Computed values

| Crystal | Space group | Method | Result | observed |
|---|---|---|---|---|
| SrSeO₃ | P2₁/m | DFT-r2SCAN | volume 15 Å³/atom | volume 15.29 Å³/atom (295 K, diffraction) |
| KLiZnS2 | I-4m2 | r2SCAN+rVV10 | net magnetic moment 0.0 μB/atom | - |
| AcYO₂Cl₂ | Pmc2₁ | DFT-r2SCAN | computed band gap 5.6 eV | - |
| NbScH₄ | P4/mmm | DFT-r2SCAN | formation energy -0.5 eV/atom | - |
| CoFe5O8 | P2221 | r2SCAN+U | density 5.19 g/cm³; energy above competing phases -4 meV/atom | - |
| Ruddlesden-Popper PbBa₂O₄ | I4/mmm | DFT-r2SCAN | density 7.29 g/cm³; energy above competing phases -29 meV/atom; cohesive energy 4.82 eV/atom | density 7.34 g/cm³ (tetragonal) |
| Rb2SbBrCl4 | P1 | G0W0 with the Bethe-Salpeter equation (from r2SCAN) | energy of the lowest direct exciton by G0W0 and the Bethe-Salpeter equation 4.41 eV; computed binding energy of the exciton that the optical gap counts 1.35 eV | - |
| BiRu₂Np₃ | P4/mmm | DFT-PBE | volume 22 Å³/atom | - |
| CuCs₂F₆ | I4/mmm | DFT-HSE06 | largest atomic moment 0.52 μB; magnetisation 0.06 T; lead of parallel spins over the best other order 0.0 meV per magnetic atom | - |
| BiBO₃ | Ama2 | DFT-HSE06 | computed least direct gap 4.61 eV | - |
| CrCoLa₂O₆ | R3̄ | r2SCAN+U | largest atomic moment 2.38 μB; magnetisation 0.31 T; lead of parallel spins over the best other order 23 meV per magnetic atom | - |
| FeCoSrO₄ | Cc | DFT-r2SCAN | formation energy -2.0 eV/atom | - |
| Re₄BeCu₂O₁₆ | I4₁22 | DFT-r2SCAN | density 2.07 g/cm³; energy above competing phases 62 meV/atom; cohesive energy 5.41 eV/atom | - |
| Hg2CrO4 | Fd-3m | r2SCAN+U | formation energy -1.0 eV/atom | - |
| FeF₂ | C2/m | r2SCAN+U | formation energy -2.5 eV/atom | FeF2 (rutile, P42/mnm): formation enthalpy -168 kcal/mol, or -2.43 eV/atom |
| KAs | P2₁2₁2₁ | r2SCAN+rVV10 | volume 30 Å³/atom | volume 34.11 Å³/atom (diffraction) |